First-principles data

We ran CHGNet 0.3.0 (machine-learned potential) on orthorhombic Sc3CoC4 (Immm) and found that its volume is 11.2 Å³ per atom. In the lab, it shows a volume of 11.11 Å³/atom (293 K, diffraction).

When rhombohedral NiAl3 (R-3m) is calculated with EAM (force field), the volume is 14.2 Å³ per atom.

When tetragonal SrPbZr2O6 (P4mm) is calculated with MACE-MPA-0+D3(BJ) (machine-learned potential), the volume is 14.8 Å³ per atom.

We ran r2SCAN on orthorhombic MgZn3O4 (Cmc2_1) and found that its volume is 11.9 Å³ per atom.

We ran LDA on monoclinic In3Ga3Al2N8 (Pm) and found that its volume is 12.3 Å³ per atom.

We ran PET-OMAD-S (machine-learned potential) on triclinic Cs8Mg4SbAs3I4 (P1) and found that its volume is 42.8 Å³ per atom.

We ran r2SCAN on wurtzite CdS (P6_3mc) and found that its volume is 25.4 Å³ per atom. Experiment gives it a volume of 25.12 Å³/atom (diffraction).

When orthorhombic Mn2CoNiP2 (Pmn2_1) is calculated with PBEsol, the volume is 10.9 Å³ per atom.

We ran MACE-MPA-0+D3(BJ) (machine-learned potential) on orthorhombic Sb2Se3 (Pnma) and found that its volume is 27.4 Å³ per atom. In experiments on it, the volume is 26.92 Å³/atom (diffraction).

When trigonal Sc2Ge2Se2S3 (P3m1) is calculated with rev-vdW-DF2, the volume is 21.7 Å³ per atom.

We ran PBEsol on monoclinic Hf4ZrC5 (C2/m) and found that its volume is 12.3 Å³ per atom.

We ran r2SCAN on monoclinic ZrTiGe2Si2 (C2) and found that its volume is 16.2 Å³ per atom.